Simulation summary

With DD-RSH-CAM+SOC, we obtain for TiZrSi$_2$O$_8$ (space group No. 71) (on the lattice of ZrTiGe2O8) a calculated band gap of 4.03 eV.
Calculations on SnIn (space group No. 123) (at 2 GPa) with rMS-RPBEl yield a calculated band gap of 0.00 eV. As measured, SnIn (phase not stated) at ambient pressure has a band gap of 0 eV (a metal, no gap).
With hybrid DFT (HSE06), we obtain for RbCd2BO3Cl2 (space group R32) a calculated band gap of 4.11 eV.
Calculations on SiO$_2$ (space group No. 14) (+1.5% biaxial strain in the (100) plane, other dimensions held) with DD-r2SCANH yield a calculated band gap of 10.50 eV. Experiment gives unstrained SiO2 (quartz, P3121) a band gap of 9.0 eV (approximate).
With HISS+SOC, we obtain for Cu$_2$SrSe$_2$ (space group No. 164) a calculated band gap of 2.09 eV.
Calculations on Si$_7$Ge (space group No. 121) with hybrid DFT (HSE06) yield a calculated band gap of 1.08 eV.
With HSE12, we obtain for Sn$_2$Sc$_6$C (space group No. 225) (on the lattice of Sc6Sn2O) a calculated band gap of 0.00 eV.
With optPBE-vdW, we obtain for ZrSe$_5$ (space group No. 63) a calculated band gap of 0.00 eV.
Calculations on SnLa$_2$Se$_4$ (space group No. 12) (on the lattice of Y2SnSe4) with BLYP yield a calculated band gap of 1.15 eV.
Calculations on Ba2CdWO6 (space group I4/m) with RS-DDH yield a calculated band gap of 4.99 eV.
With DD-r2SCANH, we obtain for scheelite-type MoCaO$_4$ (space group No. 88) (-1% uniaxial strain along [001]) a calculated band gap of 6.07 eV. Measurements on unstrained MoCaO4 (I41/a) find a band gap of 3.87 eV (powder, optical band gap).
With DFT (PBEsol), we obtain for TiMgN$_2$ (space group No. 166) a calculated band gap of 0.29 eV.
Calculations on NiAgO2 (space group P2/m) with PBEsol+DMFT yield a calculated band gap of 0.00 eV.
Calculations on ZnCd$_3$Te$_4$ (space group No. 25) with rSCAN yield a calculated band gap of 1.17 eV.
With hybrid DFT (HSE06), we obtain for Cd$_4$Mg$_2$Se$_5$Te (space group No. 156) a calculated band gap of 1.17 eV.
Calculations on Fe$_4$TiSc (space group No. 216) with optB88-vdW (remark: doubtful) yield a calculated band gap of 0.00 eV.
Calculations on AlGaSc$_2$N$_4$ (space group No. 10) (-1% uniaxial strain along [100]) with DFT (PBEsol) yield a calculated band gap of 1.01 eV.
With hybrid DFT (HSE06), we obtain for TaTi$_2$ (space group No. 63) a calculated band gap of 0.00 eV.
Calculations on Ca$_2$K$_3$F$_7$ (space group No. 139) with hybrid DFT (HSE06) yield a calculated band gap of 8.11 eV.
With HSEsol+SOC, we obtain for PdAu (space group No. 156) a calculated band gap of 0.00 eV.
Calculations on AgSi$_2$P$_3$ (space group No. 44) with hybrid DFT (HSE06) yield a calculated band gap of 0.38 eV.
With r2SCAN+D3(BJ)-ATM, we obtain for cubic double perovskite NbAlSr$_2$O$_6$ (+1.6% uniaxial strain along [110]) a calculated band gap of 3.43 eV.
Calculations on InPdZr$_2$ (space group No. 123) with hybrid DFT (HSE06) yield a calculated band gap of 0.00 eV.
Calculations on ZnBeTe$_2$ (space group No. 115) with DFT (PBEsol) yield a calculated band gap of 1.61 eV.
With DSH, we obtain for AuKI$_2$ (space group No. 12) a calculated band gap of 6.07 eV.
Calculations on PoGa$_2$S$_4$ (space group No. 87) (+3.6% biaxial strain in the (001) plane) with RS-DDH yield a calculated band gap of 2.76 eV.
Calculations on NaBiTi2O6 (space group R3) (on the lattice of NaBiHf2O6) with r2SCAN+D3(BJ)-ATM yield a calculated band gap of 3.04 eV. Experiment gives unstrained Bi0.5Na0.5TiO3 (rhombohedral perovskite, R3c) a band gap of 3.3 eV.
Calculations on BiTeF (space group No. 186) with hybrid DFT (HSE06) yield a calculated band gap of 1.79 eV.
With HSE06+D3, we obtain for PF$_5$ (space group No. 194) (at 0.5 GPa) a calculated band gap of 10.07 eV.
With SOGGA, we obtain for Hg$_2$Pb$_2$Se$_3$Te (space group No. 160) a calculated band gap of 0.19 eV.
With rVV10, we obtain for Sn$_2$O$_3$ (space group No. 148) (+2.4% biaxial strain in the (0001) plane) a calculated band gap of 2.13 eV.
Calculations on Cu2HgBrCl2I (space group P1) (+0.8% biaxial strain in the (001) plane) with DFT (PBEsol) yield a calculated band gap of 0.30 eV.